vdW-DF2 predicts that MgScCo2Ni2 (Imm2) (remark: doubtful: it includes the strain energy of another functional's geometry) has a ΔE$_{mix}$ vs. F$\bar{4}$3m MgScNi$_{4}$ and F$\bar{4}$3m MgScCo$_{4}$ of 15.52 meV/atom.

GGA-PBEsol predicts that Fe$_{2}$Rh (Fd$\bar{3}$m) has an electronic DOS in a window of about ±0.2 eV centered on the Fermi energy of 1.421 states/eV per atom, a spin polarisation in the vicinity of the Fermi level of 55.88 % and a largest local magnetic moment (spin contribution) of 1.916 Bohr magnetons.

MACE-MPA-0 (machine-learned potential) gives SrMgS$_{2}$O$_{8}$ (P$\bar{3}$m1) (remark: without LO-TO splitting) a highest Γ-point phonon frequency of 1126 cm⁻¹.

HSE12s predicts that Mg$_{3}$Zn$_{2}$Te$_{5}$ (I$\bar{4}$m2) (+1.5% uniaxial strain along [001]) has a calculated lowest direct band-gap energy E$_{dir}$ of 2.649 eV.

HISS+SOC predicts that Mg3Ir2ZnSi2 (P3m1) has a calculated bandgap of 0.0 eV.

GGA-PBEsol gives Mg$_{2}$BN$_{2}$Br (C2/c) (at 8 GPa) a calculated bandgap of 3.5 eV.

PET-OMat-S (machine-learned potential) gives Ag$_{10}$PtAu (Fmmm) a bulk modulus of 98 GPa.

HSE gives RhCu (I4$_{1}$/amd) a calculated bandgap of 0.0 eV.

SOGGA11 predicts that Sn$_{3}$SiGe$_{4}$ (P$\bar{4}$3m) has a cell volume per atom of 27 Å3/atom.

HSE predicts that K$_{3}$Ta$_{2}$NbO$_{9}$ (Cmmm) has a calculated lowest direct band-gap energy E$_{dir}$ of 3.537 eV.

GGA-PBEsol predicts that InBF$_{4}$ (I$\bar{4}$2m) has a lowest zone-centre optic mode frequency (negative when imaginary) of 30.63 cm⁻¹.

PET-OMat-S (machine-learned potential) gives Cu$_{3}$Sn$_{2}$S$_{2}$ (R$\bar{3}$m) an elastic stiffness constant C$_{44}$ of 15.36 GPa, a polycrystalline Poisson's ratio ν (Hill average) of 0.317, an aggregate compressional wave velocity V$_{P}$ of 3.185 km s⁻¹, a v$_{t}$ (polycrystal) of 1.650 km s⁻¹ and a Debye temperature from elastic constants of 208.1 K.

r2SCAN-L predicts that MgCaTe$_{2}$ (P4/mmm) has a CBM effective mass of 0.23 m0.

WC gives NbPt$_{3}$ (Pm$\bar{3}$m) a cell volume per atom of 16 Å3/atom. When NbPt3 (P21/m) is measured, the volume is 15.35 Å³/atom (diffraction).

PET-OMAD-S (machine-learned potential) predicts that RbMgRhCl$_{6}$ (P312) has an enthalpy of formation of -1.4 eV/atom.

HSE predicts that Nb$_{5}$Ni (Cmmm) (at 20 GPa) (remark: without LO-TO splitting) has a highest Γ-point phonon frequency of 293 cm⁻¹.

r2SCAN+D4 predicts that GaN (R3m) (remark: without LO-TO splitting) has a highest Γ-point phonon frequency of 732 cm⁻¹. Experiment gives GaN (F-43m) a highest zone-centre phonon of 552 cm⁻¹.

HSE predicts that In$_{3}$Ga$_{2}$Tl$_{2}$P$_{7}$ (R3m) has a calculated lowest direct band-gap energy E$_{dir}$ of 0.733 eV and a reciprocal of the direction-averaged inverse hole effective mass of 0.152 m0.

r²SCAN predicts that SnGe$_{2}$N$_{4}$ (Imma) has an enthalpy of formation of 0.1 eV/atom.

r2SCAN+D3(BJ) gives C$_{2}$F$_{4}$ (P2$_{1}$/c) (at 1 GPa) a calculated bandgap of 5.6 eV.

GGA-PBEsol gives Cd$_{4}$SSe$_{2}$Te (R3m) (+2% biaxial strain in the (10-10) plane) a lowest zone-centre optic mode frequency (negative when imaginary) of 24.70 cm⁻¹.

HSE predicts that TbCuP$_{2}$ (I$\bar{4}$m2) has a magnetization M of 1.5 μ_B/atom.

r²SCAN gives Ti$_{2}$InO (P6$_{3}$/mmc) a lowest zone-centre optic mode frequency (negative when imaginary) of 57.32 cm⁻¹.

r²SCAN predicts that BaPb$_{2}$SrO$_{4}$ (Cmmm) has a cell volume per atom of 18 Å3/atom.